| Formula | Space group | Case | Functional | Remark | Result | expt. |
|---|---|---|---|---|---|---|
| BaCO₃ (barium carbonate) | Ama2 | - | SevenNet-l3i5 (machine-learned potential) | - | volume 17.5 Å³ per atom | BaCO3 (Pnma): volume = 15.23 Å³/atom (diffraction) |
| Sc₆Tl₂InS₃ | C2/m | - | MACE-MPA-0 (machine-learned potential) | without LO-TO splitting | highest zone-center phonon frequency 332 cm⁻¹ | - |
| BaAu₂P₄ | Immm | using the BaNi₂P₄ cell parameters | r²SCAN | - | density of states within about 0.2 eV of the Fermi level 0.322 states/eV per atom | - |
| AlSe (aluminum monoselenide) | Fm-3m | - | r²SCAN | doubtful: it includes the strain energy of another functional's geometry | formation energy -0.44 eV per atom | - |
| Sr₄PtPd | C2/m | - | HISS | - | theoretical band gap 0.00 eV | - |
| KLiNb₂O₆ | R3 | - | HISS | - | mean electron effective mass 0.89 electron masses | - |
| RuNi₂Zn₃ | P4/mmm | - | AM05 | - | theoretical band gap 0.00 eV | - |
| Ni4SnSiO8 | F-43m | - | r²SCAN+rVV10 | - | volume 10.1 Å³ per atom | - |
| PdAuNiSn₂ | P3m1 | +1% biaxial strain in (10-10), no Poisson relaxation | r²SCAN | - | lowest optical phonon at the zone centre (negative if imaginary) 50.80 cm⁻¹ | - |
| GaSeF | C2/m | - | rVV10 | - | formation energy -1.42 eV per atom | - |
| In₅Ga₂Sb₃As₄ | R3m | - | r²SCAN0 | - | theoretical smallest direct gap 0.300 eV | - |
| TaTi₄VC₃ | P3m1 | - | PET-OMat-S (machine-learned potential) | - | volume 13.0 Å³ per atom | - |
| Ti₂CrMn₂Fe | C2/m | - | PBEsol+SOC | doubtful | net magnetic moment 0.45 μB per atom | - |
| TaWIr₆ | P-6m2 | - | PET-OMat-S (machine-learned potential) | - | elastic constant C44 158.4 GPa; Poisson's ratio (Hill average) 0.261; longitudinal speed of sound in a polycrystal 5.226 km/s; transverse speed of sound in a polycrystal 2.974 km/s; elastic Debye temperature 400.0 K | - |
| MgPb₄Te₄Se | C2/m | - | r²SCAN | - | formation energy -0.63 eV per atom | - |
| InGa₃Se₄Te₂ | Cm | - | HSE06 | without LO-TO splitting | highest zone-center phonon frequency 282 cm⁻¹ | - |
| InPO₄ (indium phosphate) | I-4 | - | HSE06 | doubtful | hole mass (harmonic mean over directions) 4.606 m_e | - |
| CuHf₃N₄ | Pm-3m | - | PBEsol | - | resistivity at 300 K 13.2 μΩ cm | - |
| MgCaO₂ | Pmmn | - | optB88-vdW | - | theoretical smallest direct gap 4.256 eV | - |
| Au₈SF₆ | R-3 | - | HSE06 | - | formation energy -0.41 eV per atom | - |
| MgHg₂Te₃ | Imm2 | - | GW (G0W0 from HSE06) | - | theoretical band gap 1.22 eV | - |
| AlNO₄ | P2₁ | - | SCAN | doubtful: it includes the strain energy of another functional's geometry | formation energy -1.12 eV per atom | - |
| Cu₂GaBTe₄ | I-4 | uniaxial [100] strain of -0.5% | rev-vdW-DF2 | - | energy relative to the unstrained cell 0.082 meV/atom; uniaxial stress, positive in tension -0.243 GPa | - |
| Ga₄Al₃N₅AsP | Cm | - | HISS | - | theoretical band gap 0.00 eV | - |
| SrZn₂P | I-4m2 | - | PBEsol | - | formation energy -0.43 eV per atom | - |
| SnTe₂ (tin ditelluride) | Fdd2 | using the GeTe₂ cell parameters | HSE06 | - | theoretical band gap 0.96 eV | - |
| Ca₂IrGaN | P4/mmm | - | r²SCAN | - | lowest optical phonon at the zone centre (negative if imaginary) 18.21 cm⁻¹ | - |
| BaGeAs₂O₈ | C2/m | biaxial ε_∥ = -3%, (001) plane | r²SCAN | doubtful: two programs disagree under PBEsol | mean distance to the nearest neighbour 1.778 Å | - |
| In₄Al₂NSbAs₄ | Pm | - | r²SCAN+D4 | doubtful: it includes the strain energy of another functional's geometry | formation energy -0.26 eV per atom | - |
| BaVBiO₆ | P312 | - | r²SCAN | doubtful | hole mass (harmonic mean over directions) 2.227 m_e | - |
| AgInGeO₄ | I-4 | - | r²SCAN | - | bulk modulus 63 GPa | - |
| RbLiO6 | C2/m | - | HSE06 | - | density of states within about 0.2 eV of the Fermi level 0.692 states/eV per atom | - |